ZrSnS2Se2 (space group #156) by rev-vdW-DF2 (remark: doubtful: the gap is so narrow that the bands may be crossed or inverted) => calculated smallest valence-to-conduction band gap at the same k-point 0.780 eV
Ba2AlTaO6 (barium aluminum tantalate) (space group #123) by HSEsol => calculated smallest valence-to-conduction band gap at the same k-point 2.576 eV
M'-type yttrium tantalate by PBE => calculated smallest valence-to-conduction band gap at the same k-point 4.484 eV [lab value: YTaO4 (C2/c): band gap 5.0 eV (transmittance)]
marshite (copper(I) iodide) by HSE06 => calculated smallest valence-to-conduction band gap at the same k-point 2.828 eV [lab value: band gap 3.06 eV (sphalerite, 298 K)]
ordered SrHf0.5Zr0.5O3 (space group #225), at a pressure of 5 GPa by HSE03 => calculated smallest valence-to-conduction band gap at the same k-point 4.878 eV
InS, sheet, +1.6% uniaxial strain in its plane, at right angles to a shortest lattice vector by PBE => calculated smallest valence-to-conduction band gap at the same k-point 1.690 eV
4H-SiC (space group P63mc), +1.5% biaxial strain in the (0001) plane, other dimensions held by PBE => calculated smallest valence-to-conduction band gap at the same k-point 3.351 eV [lab value: unstrained SiC (cubic, F-43m): smallest direct gap 6.0 eV (300 K)]
ordered In0.75Al0.25N (space group #65) by PW91 => calculated smallest valence-to-conduction band gap at the same k-point 0.305 eV
SnSb2Se2Te2, isolated sheet by HSE06@PBE => calculated smallest valence-to-conduction band gap at the same k-point 0.849 eV
InGa3Se3S (space group P3m1), +0.5% uniaxial strain along [0001] by PBE0 => calculated smallest valence-to-conduction band gap at the same k-point 2.383 eV
ordered Sn0.5Ge0.5O2 (space group #31) by GW (G0W0 from PBE) => calculated smallest valence-to-conduction band gap at the same k-point 2.085 eV
SnSiO4 (space group C2221), -2% biaxial strain in the (001) plane by HSE06@PBE => calculated smallest valence-to-conduction band gap at the same k-point 4.830 eV
tetragonal perovskite lead titanate, ε_[110] = +3%, uniaxial by GLLB-SC => calculated smallest valence-to-conduction band gap at the same k-point 4.254 eV
ordered InP0.25As0.75 (space group #160) by r²SCAN (remark: doubtful: the gap is so narrow that the bands may be crossed or inverted) => calculated smallest valence-to-conduction band gap at the same k-point 0.051 eV
GaAlNP (space group #160), at a pressure of 10 GPa by PBE0 => calculated smallest valence-to-conduction band gap at the same k-point 0.937 eV
ordered Hf0.5Zr0.5O2 (space group #65), (001) in-plane biaxial strain of -3% by PBE => calculated smallest valence-to-conduction band gap at the same k-point 3.887 eV